Calculated properties

## orthorhombic InMgSbSe (Pmn2₁)
DFT-HSE06 results
theoretical band gap: 1.13 eV

## tetragonal GaAgSi₂As₄ (I4̄), temperature: 300, grain: 50
Boltzmann equation in PET-MAD, on a structure that the potential relaxed and DFT didn't results
mean lattice thermal conductivity at 300 K by the Boltzmann equation in a learned potential: 7.03 W/(m K)
lattice thermal conductivity in its best direction at 300 K by the Boltzmann equation in a learned potential: 7.84 W/(m K)
lattice thermal conductivity in its worst direction at 300 K by the Boltzmann equation in a learned potential: 5.41 W/(m K)
ratio of the best direction's lattice thermal conductivity to the worst's at 300 K by the Boltzmann equation in a learned potential: 1.45
mean lattice thermal conductivity with one isotope of each element at 300 K by the Boltzmann equation in a learned potential: 7.10 W/(m K)
mean width of the phonons, as a share of their frequency, at 300 K by the Boltzmann equation in a learned potential: 0.97 %

## orthorhombic Ga₂ZnGeN₄ (Pmc2₁)
DD-r2SCANH with spin-orbit coupling results
theoretical band gap: 3.56 eV
lab value: Ga2ZnGeN4 (alloy, P63mc): band gap 3.02 eV

## orthorhombic SnMgO₂F₂ (Pmmm)
DFT-HSE06 results
theoretical band gap: 3.59 eV

## monoclinic Rh₈Fe₃CoO₁₆ (Cm)
r2SCAN+U results
density: 6.93 g/cm³

## HgZnAs4 (Pc)
HSEsol results
theoretical band gap: 1.26 eV

## tetragonal ordered NaBa₀.₈Sr₀.₂MgGaSe₄ (I4̄)
r2SCAN, for one domain at 0 K results
size of the longitudinal piezoelectric coefficient d along c: 0.0 pC/N

## tetragonal Al₈Cu₃Mg₂Ge₂ (I4/mmm), spin-orbit: if heavy
DFT-r2SCAN results
phonon-limited resistivity at 300 K along the best direction: 17.92 μΩ cm
ratio of the highest to the lowest resistivity by direction: 4.26
phonon-limited resistivity at 77 K by Ziman's formula in r2SCAN, with any correction for spin-orbit coupling: 3.48 μΩ cm
rise of the phonon-limited resistivity with temperature at 300 K in r2SCAN, with any correction for spin-orbit coupling: 0.375 % per K
Drude lifetime of the electrons at 300 K in r2SCAN, with any correction for spin-orbit coupling: 12.3 fs
plasma energy in r2SCAN, with any correction for spin-orbit coupling: 4.07 eV

## tetragonal AlIn₂Sb₃ (I4̄m2)
HSEsol results
magnetic moment: 0.00 μB per atom

## triclinic Bi₂OI₄ (P1̄), (120) surface
r2SCAN+rVV10 results
surface energy: 0.19 J/m²

## tetragonal Au₃GdO₆ (I4₁/a), gap: HSE06, wavelength: 589, thickness: 500
r2SCAN with independent particles and HSE06's gap, at long wavelengths results
long-wave refractive index by independent particles: 2.42
long-wave birefringence by independent particles: 0.194

## trigonal GaZnCu₂Si₂P₃S₃ (P3₁), (101̄0) surface
DFT-r2SCAN results
remark: may be polar
surface energy: 0.74 J/m²

## LiGaWMo2O8 (Cmc21)
r2SCAN with the gap of HSE06, with independent particles results
film's extinction coefficient k at 633 nm: 0.00
film's refractive index n at 633 nm: 2.73

## CaSnTe2 (C2/m), (31-1) surface
r2SCAN+rVV10 results
surface energy: 0.36 J/m²

## orthorhombic AlKO₂, (001) surface
r2SCAN+rVV10 results
surface energy: 1.50 J/m²

## monoclinic HgCs₂Ge₂ (C2/m)
r2SCAN+rVV10 results
volume: 41.3 Å³ per atom

## cubic Sn₂Ir (Fm3̄m)
DFT-r2SCAN results
ratio of the second-greatest to the greatest of the three principal plasma energies: 1
share of sunlight that a flat surface absorbs: 41 %
transmittance of daylight through a film 10 nm thick: 37 %
plasmonic quality −ε1/ε2 at 633 nm: 0.22
reflectance at 633 nm: 49 %
contrast of the reflectance between polarisations at 633 nm: 0 points

## monoclinic Mg₅CuO₆ (C2)
r2SCAN+U, from the elastic constants results
longitudinal sound speed of a polycrystal: 8.65 km/s
shear sound speed of a polycrystal: 5.11 km/s
Debye temperature from the elastic constants: 795 K

## MnGeP₂ chalcopyrite, temperature: 300
DFT-r2SCAN results
remark: without scattering by spins
lattice thermal conductivity in its best direction at 300 K by the Boltzmann equation in r2SCAN: 17.37 W/(m K)
mean lattice thermal conductivity with one isotope of each element at 300 K by the Boltzmann equation in r2SCAN: 15.89 W/(m K)
lattice thermal conductivity along a at 300 K by the Boltzmann equation in r2SCAN: 14.61 W/(m K)
lattice thermal conductivity along b at 300 K by the Boltzmann equation in r2SCAN: 14.61 W/(m K)
lattice thermal conductivity along c at 300 K by the Boltzmann equation in r2SCAN: 17.37 W/(m K)

## Li2AgBi (F-43m)
Meep, on r2SCAN results
wire-grid extinction ratio at 365 nm: 45.7 dB
wire-grid transmittance at 365 nm: 61 %

## hexagonal Mo₃LuLiO₈ (P6₃mc)
DFT-r2SCAN results
bulk modulus: 159 GPa

## ZrTe3 (P21/m)
r2SCAN+D4 results
volume: 29.9 Å³ per atom
lab value: volume 28.95 Å³/atom (293 K, diffraction)

## MnSiN2 (Pna21)
DFT-r2SCAN results
magnetic moment: 0.00 μB per atom

## cubic AgBa₂P (Fm3̄m)
r2SCAN+rVV10 results
formation energy: -0.78 eV per atom

## tetragonal ZnHf₂Si₂As₂ (P4̄m2)
DFT-PBEsol results
volume: 17.6 Å³ per atom

## tetragonal Nb₂Ba₅O₉ (I4/mmm), spin-orbit: if heavy
DFT-r2SCAN results
phonon-limited resistivity at 300 K along the best direction: 19.14 μΩ cm
ratio of the highest to the lowest resistivity by direction: 385.03
phonon-limited resistivity at 77 K by Ziman's formula in r2SCAN, with any correction for spin-orbit coupling: 2.43 μΩ cm
rise of the phonon-limited resistivity with temperature at 300 K in r2SCAN, with any correction for spin-orbit coupling: 0.453 % per K
Drude lifetime of the electrons at 300 K in r2SCAN, with any correction for spin-orbit coupling: 22.1 fs
plasma energy in r2SCAN, with any correction for spin-orbit coupling: 2.78 eV

## rhombohedral CoBe₄CuO₆ (R3̄m)
r2SCAN+U results
shear modulus: 119 GPa
Young's modulus: 302 GPa

## wurtzite GaP, (213̄0) surface
DFT-r2SCAN results
surface energy: 0.81 J/m²
lab value: GaP (F-43m): surface energy 2.6 J/m² (single crystal, (100) face, indentation bend fracture)

## CsBa5Ta4Nb2O18 (P-6m2)
r2SCAN, from the optical spectrum results
plasma energy of the free electrons: 1.53 eV

## tetragonal SnKAsTe (P4/mbm)
r2SCAN+rVV10 results
theoretical band gap: 0.32 eV

## monoclinic Ta₄MgO₁₁ (C2)
DFT-r2SCAN results
magnetic moment: 0.00 μB per atom

## La2ThSi6CN10 (Cmm2)
DFT-r2SCAN results
density: 5.44 g/cm³
energy above competing phases: 24 meV/atom
cohesive energy: 6.26 eV/atom